LDA gives the NiLaSi(110) surface in I4_1md (slab thickness = 4.4 Å) a surface formation energy of 1.36 J m-2.

PBEsol predicts that the (001) surface of MgHf2O5 in Cmcm (15.5 Å film) has a conduction band minimum below the vacuum level of 1.75 eV.

PBEsol gives the (110) surface of rutile TiO2 in P42/mnm (13.0 Å film) an ionization potential of 7.42 eV. In the lab, the (110) surface of TiO2 (P42/mnm) shows an ionisation energy of 7.67 eV (single crystal, (110) face, UPS work function plus XPS valence-band edge).

PBE gives the neutral point defect V_Zr in Rh3MoZr2 in R-3m (cell size N_atoms = 24) an average outward breathing displacement of the defect's nearest neighbours of -0.042 Å and a maximum host-atom displacement Δr_max of 0.406 Å.